| Compound | Space group | Case | Method | Remark | Volume [Å³ per atom] | measured |
|---|---|---|---|---|---|---|
| lanthanum scandate (LaScO3) | P3m1, #156 | - | SevenNet-l3i5+D3(BJ) (machine-learned potential) | - | 13.8 | LaScO3 (Pnma): volume 13.31 Å³/atom (diffraction) |
| tantalum vanadium oxide TaVO5 | I4mm, #107 | under 10 GPa | PET-OMat-S+D3(BJ) (machine-learned potential) | - | 16.0 | TaVO5 (Pnma) at ambient pressure: volume 16.19 Å³/atom (diffraction) |
| hafnium titanium germanide HfTiGe2 | P21/m, #11 | - | DFT-PBEsol | - | 16.8 | - |
| intermetallic MnRhCd2 | Fm-3m, #225 | under 6 GPa | SevenNet-0 (machine-learned potential) | - | 16.3 | - |
| tantalum nitride (TaN) | P63mc, #186 | - | PET-MAD-S 1.6 (machine-learned potential) | - | 12.9 | TaN (P6/mmm): volume 11.31 Å³/atom (diffraction) |
| gallium scandium oxide Ga3ScO6 | Cm, #8 | (001) plane strained biaxially by -3.6% | MACE-MPA-0 (machine-learned potential) | - | 11.0 | - |
| Al3PAsSb | Cm, #8 | (001) plane strained biaxially by +1.5% | SevenNet-l3i5 (machine-learned potential) | - | 25.2 | - |
| W2Mo2S3Se5 | P3m1, #156 | under 6 GPa | PBE+D3(BJ) | - | 17.3 | - |
| SnSi3O8 | C2, #5 | uniaxial strain ε = +1.5% along [010] | SevenNet-0 (machine-learned potential) | - | 16.8 | - |
| niobium vanadium oxide NbVO4 | I41md, #109 | - | DFT-PBEsol | - | 10.8 | - |
| tungsten molybdenum manganese boride WMoMnB2 | Cmmm, #65 | (001) plane strained biaxially by -1.5% | PET-OMat-S (machine-learned potential) | - | 10.4 | - |
| Zr2TaMoC4 | C2/m | -3% biaxial strain in the (100) plane | DFT-PBE | - | 11.3 | - |
| TaW3S6Te2 | P-6m2, #187 | (0001) plane strained biaxially by -1.5% | PBE+D3(BJ) | - | 18.7 | - |
| aluminum tantalate (AlTaO4) | P-4m2, #115 | - | DFT-PBEsol | - | 9.7 | AlTaO4 (C2/m): volume 11.73 Å³/atom (diffraction) |
| intermetallic Gd2GaAl5 | Cmcm, #63 | - | PBE+U | - | 20.6 | - |
| zirconium tungsten nitride ZrWN2 | P-6m2, #187 | under 4 GPa | DFT-PBEsol | - | 10.7 | - |
| Nb2O3Se | P3m1, #156 | - | PBE+D3(BJ) | - | 14.1 | - |
| TiTaO4 | Cmmm | at 5 GPa | SevenNet-l3i5 (machine-learned potential) | - | 11.2 | - |
| niobium pentoxide (Nb2O5) | Pbam, #55 | - | MACE-MPA-0 (machine-learned potential) | - | 17.7 | Nb2O5 (C2/c): volume 11.91 Å³/atom (diffraction) |
| SrPd2As2 | I4/mmm | at 2 GPa | PET-MAD-S 1.6 (machine-learned potential) | - | 19.4 | - |
| Co2AgAl | P-6m2 | - | WC | - | 12.8 | - |
| SnSiS | P4/nmm, #129 | - | DFT-PBE | doubtful: it relaxed to a cell whose proportions differ from the given one's by over 8% | 22.4 | - |
| LaSc2BO6 | R32, #155 | - | PET-OMAD-S (machine-learned potential) | - | 12.0 | - |
| rutile hafnium oxide | - | - | SevenNet-l3i5+D3(BJ) (machine-learned potential) | - | 12.6 | HfO2 (P21/c): volume 11.53 Å³/atom (diffraction) |